Calculated properties

compound & space group & system & method & remark & result & lab value \\
\hline
O₂ScY & R3̄m & - & r2SCAN & - & energy of formation -3.08 eV/atom & - \\
HgSeSnTe & P3m1 & same cell size and shape as HgZnSeTe & HSE06 & - & density of states within about 0.4 eV of the Fermi level 0.170 states/eV per atom & - \\
SSiY₂ & I4₁/amd & - & MACE-MPA-0 (machine-learned potential) & without LO-TO splitting & top optical phonon 294 cm-1 & - \\
Cu₃Zr & P6₃/mmc & - & AM05 & - & energy of formation -0.05 eV/atom & - \\
MgO & P63/m & - & PET-OMAD-S (machine-learned potential) & - & volume 14.4 Å³/atom & MgO (Fm-3m): volume = 9.35 Å³/atom (300 K, diffraction) \\
Cd₅HgS₄Te₂ & R3 & - & HISS & - & volume 28.1 Å³/atom & - \\
Mg₃N₂ (magnesium nitride) & R3̄c & - & PBEsol & - & lowest optical phonon at the zone centre (negative if imaginary) 220.4 cm⁻¹; mean lattice thermal conductivity at 300 K 14.79 W/(m K); lattice thermal conductivity across the c axis at 300 K 14.36 W/(m K); lattice thermal conductivity along the c axis at 300 K 15.66 W/(m K); mean lattice thermal conductivity at 300 K with a single isotope of each element 15.44 W/(m K) & - \\
Al₄CoPt₃ & R3 & under an applied pressure of 6 GPa & HSE06 & - & theoretical band gap 0.00 eV & - \\